DFT results

formula & symmetry & system & functional & remark & result & measured \\
\hline
BaAl2O4 & C2 & - & GGA-PBEsol & - & average volume per atom 14.8 Å³/atom & BaAl2O4 (P6322): volume = 14.88 Å³/atom (diffraction) \\
ScS & P63/mmc & - & GGA-PBEsol & without LO-TO splitting & highest-frequency Γ mode without LO–TO splitting 315 cm^-1 & - \\
Ge1 In2 S1 Te2 & P3m1 & - & GGA-PBEsol & - & average DOS within approximately ±0.2 eV of the Fermi level 0.444 states/eV per atom; Hill-averaged shear modulus G$_H$ 15.81 GPa; Young's modulus (Voigt–Reuss–Hill average) 42.89 GPa; elastic stiffness constant C$_{11}$ 79.05 GPa; elastic stiffness constant C$_{12}$ 37.03 GPa; elastic stiffness constant C$_{13}$ 41.16 GPa & - \\
Al4 As5 B1 & I-4 & - & revTPSS & doubtful: it includes the strain energy of another functional's geometry & formation energy -0.30 eV/atom & - \\
SrAuP & P-6m2 & - & SevenNet-l3i5 (machine-learned potential) & - & average volume per atom 23.9 Å³/atom & - \\
Au1 In2 Ni1 & P-3m1 & - & GGA-PBEsol & - & average volume per atom 19.3 Å³/atom & - \\
Ag1 Al3 As2 Te2 & P-4m2 & - & LAK & doubtful: it includes the strain energy of another functional's geometry & formation energy -0.46 eV/atom & - \\
MnP-type WP & - & +3% (001) biaxial strain & GGA-PBEsol & without LO-TO splitting & highest-frequency Γ mode without LO–TO splitting 414 cm^-1 & - \\
As1 Cd1 I1 Sr1 & R-3m & - & r2SCAN+D3(BJ) & - & formation energy -1.31 eV/atom & - \\
Na1 Nd1 Se2 & R-3m & - & HSE12 & - & computed energy gap 2.76 eV & - \\
rock-salt MgSe & Fm-3m & at 3 GPa & GGA-PBEsol & - & average volume per atom 19.4 Å³/atom & - \\
CoPb2I6 & C2/m & - & M08-SO & - & largest local magnetic moment (spin contribution) 2.677 μ_B & - \\
Al2 In2 N3 P1 & P3m1 & - & r2SCAN meta-GGA & - & formation energy -0.45 eV/atom & - \\
Na1 O1 & P6$_3$/mmc & 4.5 GPa & AM05 & - & computed energy gap 2.06 eV & - \\
Ga1 Na1 O4 Zn2 & I-42m & +1% (110) biaxial strain & HSE12 & - & computed energy gap 3.82 eV & - \\
orthorhombic LaGaO3 & Pnma & - & r2SCAN meta-GGA & - & lowest ω$_{opt}$(Γ) (< 0 if imaginary) 65.57 cm^-1; relative permittivity ε$_r$ (electronic contribution, averaged over directions) 4.632; polarization-averaged long-wavelength refractive index 2.152 & - \\
Ba1 Li2 O4 Si1 & I-42m & - & SevenNet-l3i5 (machine-learned potential) & - & average volume per atom 12.8 Å³/atom & Ba1 Li2 O4 Si1 (P63cm): volume = 12.55 Å³/atom (298 K, diffraction) \\
ordered In$_{0.6}$Al$_{0.4}$P$_{0.8}$Sb$_{0.2}$ & Imm2 & uniaxial [100] strain of -1.6% & GGA-PBEsol & - & ΔE vs. the undeformed cell 1.879 meV/atom; uniaxial stress (+ tensile, − compressive) -1.519 GPa & - \\
Ga5AlAs4Sb2 & Pmm2 & - & HSE06 hybrid DFT & - & average volume per atom 24.8 Å³/atom & - \\
Al1 Ba1 Cu1 Si2 & I-4m2 & uniaxial [001] strain of -0.8% & HSE06 hybrid DFT & - & average volume per atom 19.8 Å³/atom & - \\
Al3 As4 Sb1 & P3m1 & - & PET-OMAD-S (machine-learned potential) & - & average volume per atom 25.2 Å³/atom & - \\
Bi1 Cr1 O3 & R3c & - & HSE06 hybrid DFT & - & computed direct gap E$_g$,dir 3.789 eV; largest local magnetic moment (spin contribution) 2.823 μ_B & Bi1 Cr1 O3 (monoclinic distorted perovskite, C2/c): ordered moment = 2.55 μB (powder, for Cr, neutron diffraction) \\
As3 I4 Sb1 Te4 & Cm & - & SevenNet-l3i5+D3(BJ) (machine-learned potential) & - & B$_0$ 20 GPa & - \\
Br1 Ca1 O6 Tl1 & P312 & - & GGA-PBEsol & doubtful & relative permittivity ε$_r$ (electronic contribution, averaged over directions) 4.497; polarization-averaged long-wavelength refractive index 2.121 & - \\
Ba2As2O7 & Imma & - & GGA-PBEsol & - & direction-averaged hole mass m$_h$ (harmonic mean) 1.365 m0; Hill-averaged shear modulus G$_H$ 75.90 GPa; Young's modulus (Voigt–Reuss–Hill average) 192.5 GPa; ω$_{max}$(Γ) of the simulation cell 770.4 cm^-1; ν$_H$ 0.268; longitudinal wave velocity of the polycrystalline aggregate 6.215 km/s & - \\
ordered Mg$_{0.5}$Hg$_{0.25}$Zn$_{0.25}$Se & Pmm2 & - & DFT-LDA & - & formation energy -0.82 eV/atom & - \\
BeCuSn2As4 & I-42m & - & MACE-MPA-0 (machine-learned potential) & - & elastic stiffness constant C$_{44}$ 35.69 GPa; ν$_H$ 0.308; longitudinal wave velocity of the polycrystalline aggregate 4.284 km/s; transverse acoustic velocity v$_T$ in polycrystalline form 2.258 km/s; Debye temperature derived from elastic moduli 261.7 K & - \\
NiAs-type BaO & P63/mmc & - & GGA-PBEsol & without LO-TO splitting & highest-frequency Γ mode without LO–TO splitting 427 cm^-1 & BaO (Fm-3m): highest zone-centre phonon = 146 cm⁻¹ (infrared TO mode) \\
Sc4TiO8 & C2/m & - & HSE06 hybrid DFT & - & computed energy gap 4.42 eV & - \\
Ge1 Pd1 Sr2 & Amm2 & in the Ba$_2$PdGe lattice & GGA-PBEsol & - & average DOS within approximately ±0.2 eV of the Fermi level 0.602 states/eV per atom; average Fermi velocity 3.726 10⁵ m/s; direction-averaged Drude plasma frequency 3.007 eV; ρ × λ (directional average) 24.63 10⁻¹⁶ Ω m² & - \\
PbGe2F6 & C2/m & - & optB86b-vdW & - & computed direct gap E$_g$,dir 3.481 eV & - \\
ordered SrTe$_{0.25}$S$_{0.75}$ & Pm-3m & - & r2SCAN meta-GGA & - & effective mass of electrons 0.40 m0 & - \\